Computed values

MoSSe (space group Cm, No. 8) / r2SCAN+D3(BJ) / a-axis lattice constant 11.21 Å / length of lattice vector b 6.473 Å / cell length c 6.609 Å / volumetric mass density 5.976 g/cm³ / mean NN distance 2.441 Å / conventional-cell β 106.3 degrees
Cu (space group Fm-3m) / PBEsol / a-axis lattice constant 3.577 Å / volumetric mass density 9.223 g/cm³ / mean NN distance 2.529 Å / min. internuclear distance 2.529 Å [expt.: a = 3.608 Å (fcc, 293 K), density 8960 kg/m³, or 8.96 g/cm³ (at STP)]
Ga3SbS4 (space group I4/mmm, No. 139) / PBEsol / a-axis lattice constant 5.382 Å / cell length c 10.66 Å
InSe, Sn incorporated on the In sublattice in a sheet, 1 in every 16 substituted / r2SCAN / a-axis lattice constant 4.084 Å / length of lattice vector b 11.12 Å / thickness between the outermost atoms 3.589 Å / avg. dopant–NN distance (4 neighbors) 2.793 Å / relative change in area per atom 0.508 %
SnGe (space group R-3m, No. 166), Sb incorporated on the Sn sublattice, 1 in every 14 substituted / PBE / a-axis lattice constant 4.416 Å / cell length c 21.69 Å / avg. dopant–NN distance (4 neighbors) 2.813 Å / volume change per atom 0.518 %
stannite Cu2CdSnSe4 (space group I-42m, No. 121), Ga incorporated on the Sn sublattice, 1 in every 4 substituted / r2SCAN / a-axis lattice constant 5.807 Å / avg. dopant–NN distance (4 neighbors) 2.433 Å
Co3Ni4Sn4 (space group P3m1, No. 156) / PBEsol / a-axis lattice constant 4.183 Å / cell length c 10.20 Å
HfNbO4 (space group Pmmn, No. 59) / PBE / a-axis lattice constant 3.575 Å / length of lattice vector b 3.592 Å / cell length c 10.38 Å / volumetric mass density 8.352 g/cm³ / mean NN distance 2.050 Å / min. internuclear distance 2.038 Å
Y2O3, thin film exposing the (0001) face, with a thickness of about 10 Å / PBEsol / a-axis lattice constant 5.754 Å / mean NN distance 2.157 Å / thickness between the outermost atoms 8.555 Å
WMoS3Se (space group P3m1, No. 156) / PBE+D3(BJ) / a-axis lattice constant 3.182 Å / cell length c 24.56 Å
YAl5N6 (space group P3m1), Pb substituting for Al (site 2 of 5), 1 in 15 / PBEsol / a-axis lattice constant 3.246 Å / cell length c 15.65 Å / avg. dopant–NN distance (4 neighbors) 2.305 Å / volume change per atom 3.285 %
half-Heusler TiPtGe (space group F-43m) / PBE / a-axis lattice constant 5.988 Å [expt.: a = 5.935 Å (powder, diffraction)]
In2GaTe3 (space group P-3m1) / r2SCAN / a-axis lattice constant 4.331 Å / cell length c 10.60 Å
ZrTi3O8 (space group Cmmm) / r2SCAN / a-axis lattice constant 6.561 Å / length of lattice vector b 6.623 Å / cell length c 6.075 Å
HfWO4 (space group Cmmm, No. 65), In incorporated on the W sublattice, 1 in every 4 substituted / r2SCAN / a-axis lattice constant 6.769 Å / length of lattice vector b 6.899 Å / cell length c 3.108 Å / avg. dopant–NN distance (6 neighbors) 2.177 Å / volume change per atom 1.495 %
HfZr2CN2 (space group P3m1, No. 156), S incorporated on the N sublattice (next to 3 Hf and 3 Zr), 25% S doping / r2SCAN / a-axis lattice constant 3.303 Å / cell length c 8.366 Å / avg. dopant–NN distance (6 neighbors) 2.668 Å / volume change per atom 7.810 %